Task: estimate the DFT-PBEsol result for NbV (space group Cmmm).
Answer: volume per atom 15.3 Å³ per atom

Task: estimate the DFT-r2SCAN result for B2 indium bismuthide.
Answer: volume per atom 29.1 Å³ per atom
In experiments on InBi (P4/nmm), the volume is 29.88 Å³/atom (diffraction).